Simulation summary

According to PET-OMat-S (machine-learned potential), tetragonal Ti2AgCu (space group No. 99) has an average volume per atom of 15.7 A^3/atom.
According to GW (G₀W₀@r2SCAN), orthorhombic In3GaP3As (space group No. 38) (+2% biaxial strain parallel to (001)) has a calculated smallest valence-to-conduction band gap at the same k-point of 1.028 eV.
At the LAK level, hexagonal La2NiCuGe2 (space group No. 187) shows an electronic DOS in a window of about ±0.2 eV centered on the Fermi energy of 0.604 states/eV per atom.
According to PET-OMat-S (machine-learned potential), cubic Mo6PtGa (space group No. 200) has a heat of formation of -0.15 eV/atom.
At the PBEsol level, trigonal HfNb3Ga2N2 (space group No. 156) (remark: without LO-TO splitting) shows a highest phonon wavenumber at q = 0 (without LO–TO splitting) of 569 1/cm.
According to PET-MAD-S 1.6 (machine-learned potential), monoclinic SrCu2SiSe2Te2 (space group No. 5) has an average volume per atom of 25.9 A^3/atom.
At the SOGGA level, chalcopyrite Ga2AsP (space group I-42d) shows an average volume per atom of 21.1 A^3/atom.
At the HISS+SOC level, monoclinic N2Se3O (space group No. 9) shows a calculated band gap Eg of 2.48 eV.
According to rigid-ion Morse (force field), tetragonal strontium titanate (space group No. 140) (remark: doubtful) has an average volume per atom of 12.1 A^3/atom. When SrTiO3 (I4/mcm) is measured, the volume is 11.84 Å³/atom (diffraction).
At the r2SCAN level, BeAgAuSiS4 (space group I-4) shows an effective mass of electrons of 0.25 m_e.
At the r2SCAN+D3(BJ) level, rhombohedral Al6WO12 (space group No. 148) shows a heat of formation of -3.00 eV/atom.
At the PET-MAD-S 1.6 (machine-learned potential) level, tetragonal RbYF4 (space group No. 123) shows an average lattice thermal conductivity at 300 K of 4.293 W/m·K, a 300 K lattice thermal conductivity (LTC) transverse to the c axis of 5.064 W/m·K, a c-axis component of the lattice thermal conductivity tensor at 300 K of 2.751 W/m·K and a direction-averaged lattice contribution to the thermal conductivity at 300 K with every element isotopically pure of 4.299 W/m·K.
At the r2SCAN level, tetragonal La2Hf2O5Se2 (space group No. 139) shows a calculated band gap Eg of 2.27 eV.
At the MACE-MPA-0 (machine-learned potential) level, orthorhombic BaZnCdO3 (space group No. 44) shows an enthalpy of mixing ΔH_mix from the Immm end members BaZn2O3 and BaCd2O3 of 20.12 meV atom⁻¹.
At the AM05 level, Nb4InGa (space group C2/m) shows a heat of formation of -0.07 eV/atom.
At the PET-OMAD-S (machine-learned potential) level, In2Ga2NSb3 (space group P3m1) (on the lattice of In2Al2NSb3) shows a minimum optical phonon frequency ω_min at the Γ point (imaginary modes negative) of 27.08 1/cm.